Calculated properties

| compound | space group | system | theory | remark | result | experiment |
|---|---|---|---|---|---|---|
| Ac2ZnSn | #225 | ε_biax = +1% in the (001) plane | r2SCAN | - | cell volume per atom 33 A^3/atom | - |
| NiAs-type MoN | - | ε_biax = +0.5% in the (0001) plane | PET-OMAD-S (machine-learned potential) | - | cell volume per atom 10 A^3/atom | unstrained MoN (P63mc): volume 10.01 Å³/atom (diffraction) |
| ZrTaW4N6 | #156 | ε_biax = +1.5% in the (0001) plane | PBEsol | - | density of states N(E) averaged over approximately EF ± 0.4 eV 0.449 states/eV per atom; average of the two in-plane principal stresses (tension taken as positive) 9.073 GPa | - |
| Pt2SSe3 | #6 | ordered, space group Pm, 42% unlike pairs | SevenNet-l3i5 (machine-learned potential) | doubtful: it includes the strain energy of another functional's geometry | E − E(P2/m ordering) 0.872 meV per atom | - |
| ZrSi | #65 | - | r2SCAN | - | density of states N(E) averaged over approximately EF ± 0.2 eV 0.420 states/eV per atom; mean Fermi velocity ⟨vF⟩ 4.750 10⁵ m/s | - |
| TlBiS2 | R-3m | - | PBE | - | cell volume per atom 28 A^3/atom | volume 26.59 Å³/atom (295 K, diffraction) |
| Ga4Al2P5As | #25 | uniaxial [010] strain of -1.5% | PBE0@PBE | - | calculated band gap 2.6 eV | - |
| Se | P3121 | - | r2SCAN+D3(BJ) | doubtful: it relaxed to a cell whose proportions differ from the given one's by over 8% | cell volume per atom 27 A^3/atom | volume 26.10 Å³/atom (diffraction) |
| VS2 | Pbcn | - | AM05 | doubtful: it includes the strain energy of another functional's geometry | structural energy difference relative to the P42/mnm form -61.01 meV per atom | - |
| TaPV2O10 | Pm | - | r2SCAN | doubtful | me* 4.93 m_e | - |
| CdSiAs2 | #156 | - | r2SCAN | - | density of states N(E) averaged over approximately EF ± 0.2 eV 0.336 states/eV per atom; mean Fermi velocity ⟨vF⟩ 3.726 10⁵ m/s | - |
| TiNb | #221 | - | PBE | doubtful: it includes the strain energy of another functional's geometry | E − E(Cmmm ordering) 44.20 meV per atom | - |
| Ni | - | - | revPBE | - | cell volume per atom 11 A^3/atom | volume 10.94 Å³/atom (diffraction) |
| In4GaSb5 | #8 | ε_biax = +1.2% in the (001) plane | PBE | - | largest In–ligand distance in the first coordination shell 2.899 Å; lattice strain Δd/d0 of the (001) planes -1.011 % | - |
| KInS2 | #166 | ε_biax = -0.75% in the (0001) plane | PBE | - | harmonic average of the effective mass of holes over crystal directions 0.669 m_e | - |
| Ta2O5 | #55 | - | r2SCAN | doubtful: it includes the strain energy of another functional's geometry | ΔEf -3.0 eV atom⁻¹ | Ta2O5 (phase not stated): formation enthalpy -2050 kJ/mol (293 K) |
| SiC | #166 | - | PBE | - | arithmetic mean of the Voigt and Reuss shear moduli 160.0 GPa; polycrystalline Young's modulus (Hill) 375.5 GPa; elastic modulus C11 455.8 GPa; elastic modulus C12 74.70 GPa; elastic modulus C13 45.13 GPa | SiC (phase not stated): shear modulus 170 GPa (polycrystal, 298 K), Young's modulus 470 GPa (293 K) |
| SiSn | #187 | - | r2SCAN | - | calculated band gap 0.4 eV | - |
| cubic RuO4 | - | - | r2SCAN+D3(BJ) | - | me* 2.25 m_e | - |
| AuScO2 | #194 | +3% biaxial strain in (0001), no Poisson relaxation | revPBE | - | harmonic average of the effective mass of holes over crystal directions 0.991 m_e; total energy per atom referenced to zero strain 19.42 meV per atom; average of the two in-plane principal stresses (tension taken as positive) 6.662 GPa | - |
| WMo | #65 | +1.5% biaxial strain in (010), no Poisson relaxation | PET-OMAD-S (machine-learned potential) | - | total energy per atom referenced to zero strain 13.20 meV per atom; average of the two in-plane principal stresses (tension taken as positive) 8.737 GPa | - |
| GaTe | - | isolated sheet, both in-plane lattice constants changed by +2% | r2SCAN | - | calculated band gap 1.6 eV | - |
| HfTaSi4 | F222 | - | PET-OMat-S (machine-learned potential) | - | lowest Γ-point phonon frequency excluding acoustic modes (imaginary reported as negative) 122.0 1/cm | - |
| InAl2GaSe6 | - | isolated sheet, both in-plane lattice constants changed by +3.6% | PBE+D3(BJ) | - | me* 0.20 m_e | - |
| FeMn2 | #164 | - | PBE | doubtful | calculated band gap 0.0 eV | - |
| GaN | - | - | PBE | - | lowest Γ-point phonon frequency excluding acoustic modes (imaginary reported as negative) 172.2 1/cm | - |
| BaSnO2S | #123 | - | PBE | without LO-TO splitting | highest phonon wavenumber at q = 0 (without LO–TO splitting) 436 1/cm | - |
| InGaO3 | #161 | ε_biax = +1.6% in the (0001) plane | revPBE | - | lowest Γ-point phonon frequency excluding acoustic modes (imaginary reported as negative) 118.1 1/cm | - |
| NaLiAl2O4 | #12 | shear strain of +1.2% between the [001] and [010] directions | r2SCAN | - | calculated band gap 6.5 eV | - |
| GeCSi6 | #8 | ε_biax = -2.4% in the (100) plane | optB88-vdW | - | calculated band gap 0.0 eV | - |
| HfSnO4 | #65 | uniaxial [001] strain of +1.2% | PET-MAD-S 1.6+D3(BJ) (machine-learned potential) | - | cell volume per atom 12 A^3/atom | - |
| TiZrO4 | #166 | P = 9 GPa | SevenNet-0 (machine-learned potential) | - | cell volume per atom 10 A^3/atom | - |